Benchmark for MnHgC4N4S4 (I-4)

Lattice constant c
- calculated, r2SCAN: 4.426 Å
- experiment: 4.27 Å (X-ray diffraction)
- experiment: 4.254 Å (X-ray diffraction)

Lattice constant a
- calculated, r2SCAN: 11.35 Å
- experiment: 11.324 Å (X-ray diffraction)